{"compound": "YCo3", "space_group": "R-3m", "system": "(0001) plane strained biaxially by -2.4%", "method": "LDA", "magnetic moment per atom [μ_B/atom]": 0.46, "measured": "YCo3 (R-3m): net moment 0.45 μB/atom (by vibrating-sample magnetometry, on a powder)"}
{"compound": "In2Te5", "space_group": "I4/m", "method": "PET-OMat-S+D3(BJ) (machine-learned potential)", "B0 [GPa]": 24}
{"compound": "ordered Zr0.75Ti0.25Zn2", "space_group": "R3m", "method": "r2SCAN", "cell length a [Å]": 5.148, "lattice constant c [Å]": 25.23, "theoretical density [g/cc]": 7.266, "mean NN distance [Å]": 2.704, "minimum first-shell distance around Zr [Å]": 2.960, "longest Zr–X distance (X = first-shell neighbor) [Å]": 3.183}
{"compound": "V2Al5", "space_group": "P4/mbm", "system": "(001) plane strained biaxially by -0.5%", "method": "PBEsol", "cell length a [Å]": 8.907, "lattice constant c [Å]": 2.698, "theoretical density [g/cc]": 3.674, "mean NN distance [Å]": 2.652, "minimum first-shell distance around Al [Å]": 2.633, "longest Al–X distance (X = first-shell neighbor) [Å]": 2.914}
{"compound": "AlVC2", "space_group": "P3m1", "system": "+1% biaxial strain in the (0001) plane", "method": "PBEsol", "electronic DOS in a window of about ±0.2 eV centered on the Fermi energy [states/eV per atom]": 0.280, "strain energy per atom [meV per atom]": 3.013, "mean in-plane normal stress in the tension-positive convention [GPa]": 4.532}
{"compound": "AgCo", "space_group": "P-6m2", "method": "PET-OMat-S (machine-learned potential)", "formation energy [eV per atom]": 0.44}
{"compound": "ordered Sn0.125Si0.375Ge0.5", "space_group": "P-4m2", "method": "PBEsol", "mean atomic volume [A^3/atom]": 22.9}
{"compound": "NbTaCSi", "space_group": "Pmm2", "method": "PBEsol", "formation energy [eV per atom]": -0.22}
{"compound": "RuCoNi2Si8", "space_group": "R3m", "system": "pressurized to 6 GPa", "method": "LAK", "electronic DOS in a window of about ±0.4 eV centered on the Fermi energy [states/eV per atom]": 0.230}
{"compound": "FeBiI", "space_group": "Pmn2_1", "method": "PBEsol", "remark": "doubtful: the average over energy may be far from the value at the Fermi level itself, and can even change the other way", "electronic DOS in a window of about ±0.2 eV centered on the Fermi energy [states/eV per atom]": 0.727, "spin polarization near the Fermi level [%]": -48.86}
{"compound": "Ce3HfO8", "space_group": "C2/m", "method": "PBEsol", "remark": "without LO-TO splitting", "highest optical phonon frequency at Γ [cm⁻¹]": 581}
{"compound": "Cs2LiBiCl6", "space_group": "Fm-3m", "system": "pressurized to 4 GPa", "method": "PBE0", "calculated minimum direct band gap [eV]": 5.770}